Computed values

When SrZnO2 in Pnma, #62 is calculated with r2SCAN meta-GGA, the a-axis lattice constant is 5.818 Å, the cell length b is 3.337 Å, the cell length c is 11.33 Å, the crystal density is 5.586 g/cc, the avg. NN distance rNN is 2.110 Å and the mean interatomic distance between strontium and its 7 nearest neighbouring atoms is 2.606 Å. Experimentally, SrZnO2 (Pnma) has a = 5.84, b = 3.35, c = 11.37 Å (diffraction, on the paper's own axes).
When Sr3Ti2ZrO9 in P-3m1 (-2.4% biaxial strain in the (0001) plane) is calculated with r2SCAN meta-GGA, the a-axis lattice constant is 5.496 Å, the cell length c is 7.050 Å, the crystal density is 5.347 g/cc, the avg. NN distance rNN is 2.101 Å, the shortest bond length from Ti to its first coordination sphere is 1.920 Å and the maximum distance from Ti to its first-shell neighbors is 1.954 Å.
When Zn2SnGeN4 in I-4 (+1% uniaxial strain along [001]) is calculated with r2SCAN meta-GGA, the a-axis lattice constant is 4.629 Å, the cell length c is 9.258 Å, the crystal density is 6.330 g/cc, the avg. NN distance rNN is 1.940 Å, the shortest bond length from Zn to its first coordination sphere is 2.037 Å and the maximum distance from Zn to its first-shell neighbors is 2.058 Å.
When MgNiCuSn in F-43m, #216 is calculated with r2SCAN meta-GGA, the a-axis lattice constant is 6.207 Å, the crystal density is 7.367 g/cc and the avg. NN distance rNN is 2.688 Å.
When BeZnSe2 in P3m1, #156 is calculated with r2SCAN meta-GGA, the a-axis lattice constant is 3.820 Å, the cell length c is 6.324 Å, the crystal density is 4.827 g/cc, the avg. NN distance rNN is 2.295 Å, the shortest bond length from Se to its first coordination sphere is 2.232 Å and the maximum distance from Se to its first-shell neighbors is 2.438 Å.
We ran r2SCAN meta-GGA on β-PbO2 in P42/mnm (+1% biaxial strain in the (110) plane) and found that its a-axis lattice constant is 5.000 Å, its cell length c is 3.439 Å, its crystal density is 9.240 g/cc, its avg. NN distance rNN is 2.175 Å, its shortest bond length from O to its first coordination sphere is 2.162 Å and its maximum distance from O to its first-shell neighbors is 2.199 Å. Experimentally, unstrained PbO2 (β, P42/mnm) has a density of 9.375 g/cm³ (single crystal). Experimentally, unstrained PbO2 (β, rutile type, P42/mnm) has a = 4.945 Å.
When monteponite (CdO) is calculated with r2SCAN meta-GGA, the a-axis lattice constant is 4.724 Å, the crystal density is 8.088 g/cc, the avg. NN distance rNN is 2.362 Å and the shortest distance between cadmium and a neighbouring atom is 2.362 Å. In the lab, it shows a = 4.69 Å and a density of 8150 kg/m³ (cubic, 298 K).
When Cs2Bi2O5 in P1, #1 is calculated with DFT (PBEsol), the a-axis lattice constant is 5.892 Å and the crystal density is 6.093 g/cc.
We ran r2SCAN meta-GGA on BeCN2 in I-4m2, #119 and found that its a-axis lattice constant is 2.971 Å, its cell length c is 8.587 Å, its crystal density is 2.148 g/cc, its avg. NN distance rNN is 1.355 Å, its shortest bond length from N to its first coordination sphere is 1.223 Å and its maximum distance from N to its first-shell neighbors is 1.223 Å.
When Zn5S3Se2 in C2, #5 is calculated with r2SCAN meta-GGA, the a-axis lattice constant is 12.29 Å, the cell length b is 5.498 Å, the cell length c is 8.692 Å, the crystal density is 4.644 g/cc, the avg. NN distance rNN is 2.358 Å and the angle β between the conventional lattice vectors a and c is 135.0 deg.
We ran r2SCAN meta-GGA on SnGe2 in P-3m1, #164 (-1% biaxial strain in the (0001) plane) and found that its a-axis lattice constant is 4.191 Å, its cell length c is 10.42 Å, its crystal density is 5.533 g/cc, its avg. NN distance rNN is 2.505 Å, its shortest bond length from Ge to its first coordination sphere is 2.457 Å and its maximum distance from Ge to its first-shell neighbors is 2.601 Å.
When Mg2SeTe in R-3m, #166 (at 1 GPa) is calculated with r2SCAN meta-GGA, the a-axis lattice constant is 4.014 Å, the cell length c is 19.68 Å, the crystal density is 4.628 g/cc, the avg. NN distance rNN is 2.809 Å, the shortest bond length from Te to its first coordination sphere is 2.905 Å and the maximum distance from Te to its first-shell neighbors is 2.905 Å.